In4Ga2P5As [P3m1] | GGA-PBEsol | volume 24.1 A^3/atom
AlGaY2N4 [C2/m, No. 12], -0.5% uniaxial strain along [010] | r²SCAN | volume 11.7 A^3/atom
Ta2Co [I4/mcm], +1.5% uniaxial strain along [110] | r²SCAN | volume 15.4 A^3/atom [observed: unstrained Ta2Co (I4/mcm): volume = 15.49 Å³/atom (diffraction)]
ZnY3Mg3Si2 [P-62m, No. 189] | GGA-PBEsol | volume 21.0 A^3/atom
InZnAsSe [R3m, No. 160], +3% biaxial strain in the (0001) plane | SevenNet-0 (machine-learned potential) | volume 27.8 A^3/atom
Al2Ru [I4/mmm, No. 139], +1.5% biaxial strain in the (100) plane | r²SCAN | volume 14.0 A^3/atom
SnVS2Se2 [Pm, No. 6], +1.5% biaxial strain in the (100) plane | rev-vdW-DF2 | volume 22.2 A^3/atom
In2O6BrCl [R3m, No. 160] | r2SCAN0+SOC | volume 17.7 A^3/atom
Ba2SnAl [R3m] | r²SCAN | volume 43.8 A^3/atom
InScNa2Cl6 [R3, No. 146], +2.25% uniaxial strain along [1-100] | MACE-MPA-0 (machine-learned potential) | volume 28.6 A^3/atom
ZnAg2SiSeTe3 [Cm, No. 8] | PET-MAD-S 1.6+D3(BJ) (machine-learned potential) | volume 27.8 A^3/atom
GaIn3Te4 [P3m1, No. 156] | r2SCAN+D4 | volume 34.8 A^3/atom
MoTi4Si3 [Cmmm, No. 65], at 2 GPa | MACE-MPA-0 (machine-learned potential) | volume 14.4 A^3/atom
In2AsP [Pmn2_1, No. 31] | GFN1-xTB (tight binding) | volume 27.2 A^3/atom
Sn3Pb4S6Se [Cm, No. 8], -2% uniaxial strain along [010] | GGA-PBEsol | volume 24.9 A^3/atom
CdLi2Si [F-43m, No. 216] | WC | volume 15.8 A^3/atom
Hf2ZrTaW4Si4 [Amm2] | optB88-vdW | volume 16.3 A^3/atom
Gd2BaSe3 [C2/m, No. 12] | HSE | volume 27.7 A^3/atom
Ni3CoV4Si4 [Pmm2, No. 25], at 4 GPa | r²SCAN | volume 13.1 A^3/atom
Y2ScRu9 [R-3m] | GGA-PBEsol | volume 16.5 A^3/atom
Ga3Sb4BN8 [P3m1] | PET-OMat-S (machine-learned potential) | volume 15.7 A^3/atom
silicon carbide (SiC) [P-4m2, No. 115] | PET-OMat-S (machine-learned potential) | volume 10.8 A^3/atom [observed: SiC (R3m): volume = 10.36 Å³/atom (diffraction)]
C4H10N2O2 [Pnma, No. 62] | r2SCAN+D4 | volume 9.3 A^3/atom [observed: volume = 10.03 Å³/atom (293 K, diffraction)]
Ti4W5 [P-3m1], -1% biaxial strain in the (10-10) plane | EAM (force field) | volume 16.4 A^3/atom
RbAlP [C2/m] | HSE | volume 26.0 A^3/atom
lead dioxide (PbO2) [I4_1/amd, No. 141] | optPBE-vdW | volume 16.9 A^3/atom [observed: PbO2 (P42/mnm): volume = 13.87 Å³/atom (diffraction)]
Fe4MnPdPt4Ni2 [P4mm] | GGA-PBEsol | volume 13.0 A^3/atom
CuPt4Ni3 [P4/mmm, No. 123], at 2.5 GPa | GGA-PBEsol | volume 12.8 A^3/atom
Pb4MgS3Se2 [R3m, No. 160] | GGA-PBEsol | volume 32.0 A^3/atom
Al2K2S3Te [C2, No. 5] | GGA-PBEsol | volume 27.5 A^3/atom
Ta5Sc [Cmmm, No. 65], at 1 GPa | r2SCAN+SOC | volume 18.6 A^3/atom
zinc-blende SiGe [F-43m], -1% uniaxial strain along [001] | rSCAN | volume 21.3 A^3/atom